According to GGA-PBE, Sn$_3$SiGe$_4$ (space group P$\bar{4}$3m, no. 215) has a volume of 27.9 Å³ per atom.
At the GGA-PBEsol level, TaNb$_3$N$_4$ (space group C2, no. 5) shows a volume of 10.7 Å³ per atom.
At the PET-OMAD-S (machine-learned potential) level, InScN$_2$ (space group P3m1, no. 156) shows a volume of 14.8 Å³ per atom.
According to MACE-MPA-0 (machine-learned potential), alpha-cristobalite-like carbon dioxide (space group P4$_1$2$_1$2, no. 92) has a volume of 8.0 Å³ per atom. In the lab, CO2 (Pa-3) shows a volume of 14.82 Å³/atom (150 K, diffraction).
At the Stillinger-Weber (force field) level, CdZnTe$_2$ (space group P3m1, no. 156) shows a volume of 31.0 Å³ per atom.
According to PET-OMat-S (machine-learned potential), thallium bismuth telluride (space group R$\bar{3}$m, no. 166) has a volume of 36.6 Å³ per atom.
According to PET-OMat-S (machine-learned potential), Zn$_3$Ge (space group I4/mmm, no. 139) has a volume of 16.4 Å³ per atom.
According to GGA-PBEsol, SiGe$_3$O$_8$ (space group P3m1, no. 156) has a volume of 20.4 Å³ per atom.